Calculated properties

rhombohedral HfGa8C7 [R-3m] was studied in hybrid DFT (HSE06), where its calculated E_g equals 0.6 eV. monoclinic Ti7MoS24 [Cm] was studied in hybrid DFT (HSE06), where its calculated E_g equals 0.9 eV. Within hybrid DFT (HSE06), tetragonal Cu4ZrS4 [I-42m] is found to have a calculated E_g of 2.8 eV. Within DD-r2SCANH with spin-orbit coupling, monoclinic ordered CdGeAs1.5P0.5 [C2] is found to have a calculated E_g of 0.8 eV. monoclinic Cs2SiS3 [C2/m] was studied in G0W0 with spin-orbit coupling, where its calculated E_g equals 5.3 eV. Within hybrid DFT (HSE06), orthorhombic K2Pd3S4 [Fddd] is found to have a calculated E_g of 2.2 eV. Within hybrid DFT (HSE06), rhombohedral MgHfBr6 [R-3] is found to have a calculated E_g of 3.7 eV. rhombohedral Fe3Co4Si [R-3m] was studied in DFT (r2SCAN), where its calculated E_g equals 0.0 eV. Within hybrid DFT (HSE06), Sr2GeO4 [I4/mmm] is found to have a calculated E_g of 4.6 eV. Mn16PdCr7O32 [P1] was studied in hybrid DFT (HSE06), where its calculated E_g equals 2.2 eV. tetragonal BeCdSi2P4 [I-4] was studied in hybrid DFT (HSE06), where its calculated E_g equals 2.0 eV. Rb2Ti2O5 [C2/m] was studied in hybrid DFT (HSE06), where its calculated E_g equals 5.2 eV. tetragonal Ag2GaBS4 [I-4] was studied in hybrid DFT (HSE06), where its calculated E_g equals 2.9 eV. Within hybrid DFT (HSE06), perovskite ScVO3 is found to have a calculated E_g of 2.7 eV. trigonal Tb3MgIn2 [P-3m1] was studied in r2SCAN+rVV10 (remark: 4f levels left out), where its calculated E_g equals 0.0 eV. Experimentally, CuInTe2 (I-42d) has a band gap of 0.95 eV. CuInTe2 [I-42d] was studied in HSE06 with spin-orbit coupling, where its calculated E_g equals 0.7 eV. rhombohedral BaCu2Ga [R-3m] was studied in DFT-PBEsol, where its calculated E_g equals 0.0 eV. tetragonal Sr2CuAl7 [P-4m2] was studied in r2SCAN+rVV10, where its calculated E_g equals 0.0 eV. Experimentally, CdAl2Se4 (I-4) has a band gap of 3.07 eV (single crystal, 85 K, transmittance and reflectance). CdAl2Se4 [Fd-3m] was studied in hybrid DFT (HSE06), where its calculated E_g equals 2.5 eV. orthorhombic NbRu [Immm] (without spin polarization) was studied in DFT (r2SCAN), where its calculated E_g equals 0.0 eV. Within hybrid DFT (HSE06), PbTe7S8O32 [P1] is found to have a calculated E_g of 2.1 eV. monoclinic InAs2Se6 [C2/c] was studied in DFT (r2SCAN), where its calculated E_g equals 0.0 eV. Within hybrid DFT (HSE06), orthorhombic Zn2SnO4 [Pbam] is found to have a calculated E_g of 3.2 eV. Mg2CdZnO4 [I-42m] was studied in QSGW, where its calculated E_g equals 5.3 eV.